BiPd (space group Pm-3m); PBEsol; E_form: -0.2 eV atom⁻¹
Co₂RhAl (space group Immm); PET-OMat-S (machine-learned potential); E_form: -0.3 eV atom⁻¹
cubic SrHfO₃; r2SCAN; E_form: -3.7 eV atom⁻¹ [observed: SrHfO3 (monoclinic): formation enthalpy -1783.6 kJ/mol (298 K)]
ScGaAl2O6 (space group Cm); SevenNet-0+D3(BJ) (machine-learned potential); E_form: -2.9 eV atom⁻¹
SnAs₂S₂Te₂ (space group I-4m2); LDA (remark: doubtful: it includes the strain energy of another functional's geometry); E_form: 0.0 eV atom⁻¹
GaAlN2 (space group F-43m); LDA (remark: doubtful: it includes the strain energy of another functional's geometry); E_form: -1.2 eV atom⁻¹
ScV (space group R-3m); PBEsol (remark: doubtful); E_form: 0.4 eV atom⁻¹
γ-GaSe (space group R3m); r²SCAN+D4; E_form: -0.7 eV atom⁻¹ [observed: GaSe (P-6m2): formation enthalpy -159 kJ/mol (298 K)]
Ge₃S₂Se (space group P-3m1); LDA; E_form: -0.4 eV atom⁻¹
baddeleyite (ZrO₂); r2SCAN; E_form: -3.7 eV atom⁻¹ [observed: formation enthalpy -1094.3 kJ/mol (monoclinic, 298 K)]
TaSiC₂ (space group P3m1); RPBE; E_form: 0.0 eV atom⁻¹
sylvanite (AuAgTe₄); PBEsol; E_form: -0.1 eV atom⁻¹
CuNi₂AuSn₂ (space group P-3m1); PBE; E_form: -0.1 eV atom⁻¹
ScAlN2 (space group R-3m); r2SCAN (remark: doubtful: it includes the strain energy of another functional's geometry); E_form: -1.7 eV atom⁻¹
GeSiO₄ (space group P2₁/c); PBE; E_form: -2.1 eV atom⁻¹
Mg₂CdSn₅Se₈ (space group Pm); LDA; E_form: -0.5 eV atom⁻¹